Ca3SiO5 (R3m): theory against experiment

### Volume
| source | value | notes |
|---|---|---|
| DFT (r2SCAN) | 12.73 Å³/atom | calculated |
| experiment | 13.10 Å³/atom | diffraction |

### Formation energy
| source | value | notes |
|---|---|---|
| DFT (r2SCAN) | -3.173 eV/atom | calculated |
| experiment | -700.6 kcal/mol, or -3.376 eV/atom | formation enthalpy, hatrurite |
| experiment | -2929 kJ/mol, or -3.3732 eV/atom | formation enthalpy, hatrurite, 298 K |

### Density
| source | value | notes |
|---|---|---|
| DFT (r2SCAN) | 3.31 g/cm³ | calculated |
| experiment | 3.02 g/cm³ | hatrurite |
| experiment | 3.224 g/cm³ | hexagonal |